Computed values

trigonal NiPd$_{2}$ (space group #164) | DFT (PBEsol) | calculated band gap 0.00 eV
tetragonal ordered ScHf$_{0.5}$Zr$_{1.5}$Zn$_{3}$ (space group #107), -1% biaxial strain in the (001) plane | HISS | calculated band gap 0.00 eV
monoclinic Cs$_{2}$N$_{2}$F (space group #12) | MS1 | volume 27.0 Å³ per atom
rhombohedral V$_{6}$C$_{3}$N (space group #146) | r2SCAN meta-GGA | volume 10.1 Å³ per atom
orthorhombic CdMg$_{3}$KP$_{3}$ (space group #25) | DFT (PBEsol) | density 2.814 g/cm³ | mean distance to the nearest neighbour 2.698 Å | lattice constant a 4.302 Å | lattice constant b 4.336 Å | lattice constant c 10.04 Å | mean distance from the K site to its 20 nearest neighbours 3.934 Å
tetragonal Cu$_{2}$NiRh$_{3}$ (space group #99) | DFT (PBEsol) | energy of formation 0.06 eV per atom
rhombohedral Nb$_{5}$TaC$_{6}$ (space group #155), -1.5% biaxial strain in the (0001) plane, other dimensions held | r2SCAN meta-GGA | calculated band gap 0.00 eV
rhombohedral Zr$_{3}$PtS$_{6}$Se$_{2}$ (space group #166), -1.6% uniaxial strain along [0001] | r²SCAN50 | calculated band gap 3.17 eV
monoclinic C$_{4}$H$_{7}$BrINS$_{2}$ (space group #9), at 12 GPa | PET-OMAD-S+D3(BJ) (machine-learned potential) | volume 9.5 Å³ per atom [measured: C4H7BrINS2 (Cc) at ambient pressure: volume = 14.56 Å³/atom (293 K, diffraction)]
AmOCl (space group P4/nmm), +1.5% uniaxial strain along [110] | mBEEF | largest spin moment on one atom 6.141 μB
trigonal Ga$_{4}$N$_{2}$PAs (space group #156), P3m1 order with 20% unlike pairs | PET-OMat-S (machine-learned potential) | energy relative to the P3m1 order with 40% unlike pairs -19.11 meV/atom
tetragonal BAl$_{4}$P$_{4}$As (space group #82) | GFN1-xTB (tight binding) | volume 19.2 Å³ per atom
ZrCr2Se8 (space group P-3m1) | rVV10 | calculated band gap 0.00 eV
Mg3Sn2S3Te2 (space group R3m) | r2SCAN meta-GGA (remark: doubtful: it includes the strain energy of another functional's geometry) | energy of formation -0.89 eV per atom
tetragonal ordered Cr$_{2}$Al$_{0.5}$Ga$_{0.5}$ (space group #129) | HSE06 hybrid DFT | density of states within about 0.4 eV of the Fermi level 0.472 states/eV per atom
orthorhombic CTe$_{2}$ (space group #64), at 6 GPa | LDA (VWN) | density of states within about 0.2 eV of the Fermi level 0.219 states/eV per atom
tetragonal ZnPd$_{2}$Co (space group #99), +1.5% biaxial strain in the (001) plane, other dimensions held | HSE06 hybrid DFT | density of states within about 0.2 eV of the Fermi level 0.420 states/eV per atom | spin polarisation near the Fermi level -43.86 % | largest spin moment on one atom 2.290 μB
trigonal VHf$_{2}$S$_{4}$Se$_{2}$ (space group #156), on the lattice of Mo2VS4Se2 | PBEsol+DMFT | largest lasting moment of a d shell in the paramagnet 0.531 μB | largest instantaneous moment of a d shell 1.862 μB | mass enhancement of the quasiparticles 1.504
tetragonal UAsSe (space group #129) | DFT (PBEsol) | energy of formation -0.90 eV per atom
PbTe (space group P63/mmc) | DFT (PBEsol) | hole mass (harmonic mean over directions) 0.193 m_e [measured: PbTe (rock salt, Fm-3m): hole mass = 0.2 m_e]
trigonal Al$_{2}$Cu$_{3}$CoHf$_{2}$ (space group #156) | HISS | density of states within about 0.2 eV of the Fermi level 0.377 states/eV per atom
rhombohedral MgSnPb$_{3}$Te$_{5}$ (space group #160) | PET-OMAD-S (machine-learned potential) | volume 31.4 Å³ per atom
orthorhombic AgSbO (space group #62) | r2SCAN meta-GGA | density of states within about 0.4 eV of the Fermi level 0.127 states/eV per atom | shear modulus (Hill average) 5.54 GPa | Young's modulus (Hill average) 16.05 GPa | Poisson's ratio (Hill average) 0.448 | longitudinal speed of sound in a polycrystal 3.030 km/s | transverse speed of sound in a polycrystal 0.931 km/s
trigonal HfRu$_{2}$VN$_{4}$ (space group #156) | PET-OMat-S (machine-learned potential) | energy of formation -0.29 eV per atom
cubic Mn$_{3}$Se$_{4}$ (space group #227) | PET-OMat-S (machine-learned potential) | energy of formation -0.44 eV per atom
InGaBi2 (space group P3m1) | optB88-vdW | density of states within about 0.2 eV of the Fermi level 0.095 states/eV per atom
Pb3HgTe4 (space group P4/mmm), at 4 GPa | r2SCAN meta-GGA | reflectance at 589 nm 61.63 % | refractive index at 193 nm 1.316 | extinction coefficient at 193 nm 1.388
TaMoIr2Co4 (space group Cmmm), +1.5% uniaxial strain along [001], other dimensions held | r2SCAN meta-GGA | density of states within about 0.2 eV of the Fermi level 0.452 states/eV per atom | spin polarisation near the Fermi level -39.03 % | largest spin moment on one atom 0.890 μB
monoclinic SnMoS$_{2}$Se$_{2}$ (space group #12) | vdW-DF3-opt2 | density of states within about 0.2 eV of the Fermi level 0.482 states/eV per atom
triclinic C$_{10}$H$_{8}$BCl$_{2}$N$_{2}$ (space group #2), at 2 GPa | HSE06+D3 | calculated band gap 0.37 eV
L12 InAg$_{3}$, +2.4% uniaxial strain along [110], other dimensions held | HSE06 hybrid DFT | density of states within about 0.2 eV of the Fermi level 0.250 states/eV per atom | mean Fermi velocity 14.50 10⁵ m/s
monoclinic K$_{2}$Se$_{5}$ (space group #12) | MGGAC | calculated band gap 1.60 eV